formula  space group  case  theory  remark  result  measured
ordered Ge₀.₃₇₅Si₀.₆₂₅  #115  -  DD-RSH-CAM  -  calculated largest gap near E_F 0.953 eV; calculated gap between the highest occupied and lowest unoccupied levels 0.953 eV  -
Sn₇Pd₄Sr₃  #2  Ag at the Pd position (5-fold site), site fraction 1/8  WC  doubtful: it includes the strain energy of another functional's geometry  ΔE_sub 1.04 eV  -
NiPt₇  #225  Co at the Ni position, site fraction 1/4  MACE-MPA-0 (machine-learned potential)  -  ΔE_sub -0.01 eV  -
In₄Au₃La  #123  Pt at the Au position (5-fold site), site fraction 1/12  PET-OMat-S (machine-learned potential)  -  ΔE_sub -0.53 eV  -
ZnCu₂Au  #119  (100) facet, thickness t = 7.5 Å  DFT-PBEsol  -  specific surface energy 1.50 J/m^2  -
ZnCd₂S₂Se  #8  neutral Zn-site vacancy (site 2 of 2), periodic cell with 24 atoms  DFT (LDA)  -  calculated largest gap near E_F 0.960 eV; calculated gap between the highest occupied and lowest unoccupied levels 0.000 eV  -
Hf6RuGa2  P-62m  neutral Hf vacancy (14-fold site), 27-atom cell  HSE12s  -  density of states within about 0.4 eV of the Fermi energy 0.746 states/eV per atom  -
B20 CoSi  #198  vanadium at the Co position, site fraction 1/16  DFT-PBEsol  -  total spin magnetic moment of the cell 1.949 μ_B; maximum local spin moment 0.706 μ_B  -
SrBa₂S₃  #164  -  HLE17  -  m_h* (harmonic average over directions) 0.766 m_e  -
ZnRh₂Y₃Mg₃  #189  -  PET-OMAD-S (machine-learned potential)  -  E_form -0.50 eV atom⁻¹  -
PdRu₆Nb₅  #71  (001) facet, thickness t = 12.7 Å  HSEsol  -  density of states within about 0.2 eV of the Fermi energy 0.540 states/eV per atom  -
Al₂Ni₄TiSc  #123  Ta at the Ti position, site fraction 1/4  BEEF-vdW  -  ΔE_sub 0.57 eV  -
CuBi3O6  P2/m  (110) surface, 9.5 Å film  MACE-MPA-0+D3(BJ) (machine-learned potential)  -  specific surface energy 0.63 J/m^2  -
Al₃ZnCo₂  #123  -  DFT (r2SCAN)  -  E_form -0.35 eV atom⁻¹  -
Zn₅YMg₇  #8  neutral Zn-site vacancy (12-fold site), 26-atom supercell, referenced to the pure elements  hybrid DFT (HSE06)  doubtful: it includes the strain energy of another functional's geometry  formation energy E_f 1.34 eV  -
CuTiB  #63  (001) facet, thickness t = 6.0 Å  DFT (r2SCAN)  -  specific surface energy 2.95 J/m^2  -
AuZn2Ga  -  (110) film, about 7 Å thick, with Hf for the outermost Au  hybrid DFT (HSE06)  -  density of states within about 0.2 eV of the Fermi energy 0.400 states/eV per atom  -
AgRh₂Se₄  #141  neutral Ag on the Rh site, periodic cell with 28 atoms  DFT (r2SCAN)  -  average outward movement of the atoms coordinating the defect site 0.126 angstrom; largest displacement magnitude among host-lattice atoms 0.146 angstrom  -
Ti3Pt2Zn  Pmma  Mg substituting for Ti (next to 6 Pt, 4 Ti and 2 Zn), 1 in 12  PBEsol+DMFT  -  largest paramagnetic-state d-shell local moment at long times 0.380 μ_B; highest instantaneous on-site magnetic moment of the d electrons 1.693 μ_B  -
GaZnAg₂Ca₄  #166  (112̄0) facet, thickness t = 7.7 Å  GAM  doubtful: it includes the strain energy of another functional's geometry  specific surface energy 0.69 J/m^2  -
Ni₅Pt₂Fe₂  #12  (001) facet, thickness t = 12.5 Å  hybrid DFT (HSE06)  -  calculated E_gap 0.00 eV  -
CoRh  #164  (101̄0) facet, thickness t = 9.0 Å  DFT (r2SCAN)  -  density of states within about 0.2 eV of the Fermi energy 1.199 states/eV per atom; degree of spin polarisation around E_F -27.77 %; maximum local spin moment 2.127 μ_B  -
Mo₂ZrO₈  #15  vanadium at the Mo position, site fraction 1/8  r2SCAN+rVV10  doubtful: the cell isn't fully relaxed  total spin magnetic moment of the cell 1 μ_B; maximum local spin moment 0.695 μ_B  -
NbRuO₄  #113  (100) facet, thickness t = 7.2 Å  DFT (r2SCAN)  -  calculated E_gap 0.00 eV  -
ZnLu₂O₄  #12  Zr at the Lu position (site 2 of 2), site fraction 1/8  DFT-PBEsol  -  lattice parameter along the a axis 13.02 angstrom; b 3.462 angstrom; c 9.485 angstrom; doped-site bond distance d_avg, averaged over the 7 nearest neighbours 2.186 angstrom; ΔV_atom/V_atom -1.609 %  -
L12 Ni3Fe  Pm-3m  Pd substituting for Ni, 1 in 24  PET-OMat-S (machine-learned potential)  -  ΔE_sub 0.21 eV  -
TaW3S3Se5  P1  Re substituting for W (next to 1 S and 5 Se), 1 in 6  PET-OMat-S (machine-learned potential)  doubtful: it includes the strain energy of another functional's geometry  ΔE_sub 1.10 eV  -
Zr₂Al₄C₅  #166  Fe at the Al position (site 2 of 2), site fraction 1/12  DFT-PBEsol  -  ΔE_sub 1.29 eV  -
scheelite-type ScVO4  I41/a  (001) surface, 7.9 Å film  DFT (r2SCAN)  -  calculated smallest direct gap 2.815 eV  bulk ScVO4 (I41/amd): optical gap = 3.49 eV (77 K, lowest band of the luminescence excitation spectrum)
BiCu₂Sc₂  #127  (101) facet, thickness t = 6.7 Å  r2SCAN+SOC  doubtful: it includes the strain energy of another functional's geometry  specific surface energy 1.22 J/m^2  -
Ga₂Co₃Fe  #123  Zn at the Fe position, site fraction 1/4  MACE-MPA-0 (machine-learned potential)  -  ΔE_sub 0.11 eV  -
Sn₂Pd₄La  #136  (100) facet, thickness t = 12.0 Å  hybrid DFT (HSE06)  -  calculated E_gap 0.00 eV  -